Crystal  Symmetry  Theory  Result  experiment
Rb2OsO4  C2/m, monoclinic  DFT-r2SCAN  density 5.25 g/cm³; cohesive energy of the solid 4.44 eV atom⁻¹  -
Sr2FeGeO5  Cc, monoclinic  r2SCAN+U  density 4.93 g/cm³; energy relative to competing phases 112 meV/atom  -
AcVO4  I41/amd  DFT-HSE06  calculated Eg 4.67 eV  -
K4CuO2I2  Fmmm, orthorhombic  r2SCAN+rVV10  volume per atom 28.7 A^3/atom  -
NaOH  Ama2, orthorhombic  r2SCAN+rVV10  volumetric elastic modulus 47 GPa; shear modulus μ 31 GPa; Young's modulus of elasticity 77 GPa  -
CaBe(CO3)2  C2221  DFT-HSE06  energy relative to competing phases 12 meV/atom  -
MAB phase Mo2AlB2  -  DFT-r2SCAN  bulk modulus B0 251 GPa  -
KMo4O3N3  P-4m2, tetragonal  DFT-PBE  calculated Eg 0.00 eV  -
Cs2KMnF6  I4/mmm  r2SCAN+rVV10  density 4.37 g/cm³; energy relative to competing phases -38 meV/atom; cohesive energy of the solid 4.22 eV atom⁻¹  density 4.25 g/cm³ (powder, X-ray diffraction)
MoOI3  P42/mnm, tetragonal  r2SCAN+rVV10  density 5.61 g/cm³; cohesive energy of the solid 3.42 eV atom⁻¹  -
CaFeCo2B2  Cmmm  DFT-r2SCAN  calculated Eg 0.00 eV  -
ScTi3B4N2  R-3m  DFT-PBE  shear modulus μ 218.5 GPa; Young's modulus of elasticity 506 GPa  -
Mn3WO6  R3, rhombohedral  DFT-PBE  highest magnetic moment on any atom 3.93 μ_B; saturation magnetisation μ_0M_s 0.00 T; energy change from FM to the most stable non-FM ordering -119 meV per magnetic atom  ordered moment 4.2 μB (Ni3TeO6-type, for Mn, 5 K, neutron powder diffraction)
CrRuF7  P21/m, monoclinic  r2SCAN+U  density 4.01 g/cm³; energy relative to competing phases 72 meV/atom  -
LaPt2Pb  P63/mmc, hexagonal  DFT-r2SCAN  density 13.38 g/cm³; cohesive energy of the solid 5.36 eV atom⁻¹; electronic density of states at the Fermi level N(EF) 0.51 per eV per atom  -
RbP4N7  Pnma, orthorhombic  r2SCAN+rVV10  shear modulus μ 96 GPa; Young's modulus of elasticity 235 GPa  -